Crystal & Space group & System & Theory & Remark & Result & expt. \\
\hline
cubic SrZrO$_{3}$ & Pm$\bar{3}$m & P = 1.5 GPa & rigid-ion Morse (force field) & - & volume per atom 14.3 Å^3/atom & SrZrO3 (Pnma) at ambient pressure: volume = 13.79 Å³/atom (diffraction) \\
NaAuCl$_{2}$ & Amm2 & - & SevenNet-l3i5 (machine-learned potential) & - & volume per atom 24.8 Å^3/atom & - \\
BiMn$_{2}$SbO$_{6}$ & R3 & ε$_{biax}$ = +0.75% in the (0001) plane & PBE+U & - & max. atomic spin moment m$_{s}$ 3.988 Bohr magnetons & - \\
In3GaTeSe3 & Cm & +2% uniaxial strain along [001] & HSE06@PBE & - & calculated energy gap 0.70 eV & - \\
Hf3VC2N2 & R3m & - & LAK & - & density of states within about 0.2 eV of the Fermi energy 0.325 states/eV per atom & - \\
high quartz (SiO$_{2}$) & - & - & rev-vdW-DF2 & - & bulk modulus 130 GPa & bulk modulus = 54 GPa (high quartz, high-temperature phase) \\
RuCo$_{3}$Ge$_{2}$Si$_{2}$ & Cm & ε$_{biax}$ = -2% in the (001) plane & optB86b-vdW & - & density of states within about 0.2 eV of the Fermi energy 0.565 states/eV per atom & - \\
Ga$_{3}$AlB$_{2}$N$_{6}$ & Cm & P = 12 GPa & HSE06@PBE & - & calculated energy gap 4.45 eV & - \\
Sb$_{2}$SeTe$_{2}$ & - & 2D slab, biaxial in-plane strain ε = +2% & revPBE & - & energy relative to the unstrained structure 4.882 meV atom⁻¹; average in-plane stress (tensile positive) 1.399 N/m & - \\
TiW$_{4}$ & C2/m & -2.25% strain applied along the [010] axis & PET-OMat-S (machine-learned potential) & - & energy relative to the unstrained structure 6.302 meV atom⁻¹; uniaxial stress (tension positive) -5.589 GPa & - \\
ZrSiC$_{2}$ & P6$_{3}$mc & - & SevenNet-0 (machine-learned potential) & - & C$_{44}$ 55.32 GPa & - \\
TiMoSe$_{2}$Te$_{2}$ & P$\bar{6}$m2 & at the lattice parameters of WMoSe$_{2}$Te$_{2}$ & DFT-LDA & - & density of states within about 0.2 eV of the Fermi energy 0.561 states/eV per atom & - \\
Tc$_{4}$Mn$_{3}$B$_{3}$ & Cmc2$_{1}$ & - & GGA-PBE & - & a-axis length 7.266 Å; b 12.59 Å; lattice constant c 4.767 Å & - \\
LiMg$_{2}$Pt & Fm$\bar{3}$m & (001) plane strained biaxially by +1%, remaining dimensions unchanged & GGA-PBE & - & density of states within about 0.2 eV of the Fermi energy 0.378 states/eV per atom; average Fermi velocity 8.052 10⁵ m/s; energy relative to the unstrained structure 1.575 meV atom⁻¹; avg. in-plane stress (+ = tension) 1.505 GPa & - \\
Sr2TiSnO6 & P4/mmm & at 2.5 GPa & GGA-PBEsol & doubtful & CBM effective mass 1.73 m₀ & - \\
AlCl3 & C2/m & +1% uniaxial strain along [010] & DFT-LDA & - & average electronic part of the relative permittivity 3.193; long-wavelength index of refraction (isotropic average) 1.787 & unstrained AlCl3 (C2/m): refractive index = 1.56 (at 589 nm) \\